Computed values

r²SCAN+rVV10 predicts that tetragonal In$_{3}$CuSb$_{2}$Te$_{2}$ in P$\bar{4}$m2 (remark: no self-trapped carrier was found) has a self-trapping energy for holes of 0.00 eV.

r2SCAN predicts that a rhombohedral InPbO$_{2}$(0001) slab in R$\bar{3}$m has a surface energy of 0.45 J/m².

r²SCAN+rVV10 predicts that In(SH)S in Pmn21 has a bulk modulus K of 58 GPa.

the study of a defect (r²SCAN+rVV10, against HSE06's band edges) predicts that Na$_\text{i}$ in monoclinic GaInAg$_{2}$Te$_{2}$Se$_{2}$ in C2 has a defect formation energy at mid-gap under the most favorable growth conditions of 1.07 eV and an interstitial E$_{f}$ at E$_{F}$ = E$_{g}$/2 (elemental chemical potential) of -1.11 eV.

RPBE gives the (10-10) surface of Sc2GeN in P63/mmc an E$_{ads}$(O) from RPBE of -1.344 eV.

RPBE predicts that a tetragonal AlZn$_{7}$Y$_{2}$(112) slab in P$\bar{4}$m2 has an E$_{ads}$(N) from RPBE of -0.71 eV.

r²SCAN+rVV10 gives a monoclinic GaZnAgS$_{3}$(51$\bar{2}$) slab in Cm a surface energy of 0.63 J/m².

the study of a defect (r²SCAN, against HSE06's band edges, with one trapped carrier's self-interaction removed) predicts that Mg$_\text{Sc}$ in rhombohedral Sc$_{2}$O$_{3}$ in R$\bar{3}$c has a defect formation energy at mid-gap under the most favorable growth conditions of -0.15 eV.

r2SCAN predicts that tetragonal Pt$_{4}$Co$_{3}$ in I4/mmm has an average volume per atom of 13.5 Å3/atom.

r2SCAN predicts that a hexagonal Fe$_{3}$MnZr$_{2}$(11$\bar{2}$2) slab in P6$_{3}$/mmc has a surface energy of 2.23 J/m².

r2SCAN predicts that Ar$_\text{i}$ in hexagonal Ni$_{5}$Ge$_{2}$ in P6$_{3}$cm (remark: with one Ni atom pushed out of its site) has a volume occupied by a single inserted Ar atom of 23.5 Å3.

r2SCAN gives M-TaYO$_{4}$ in C2/c an average volume per atom of 12.3 Å3/atom. As measured, TaYO4 (P2/c) has a volume of 12.25 Å³/atom (diffraction).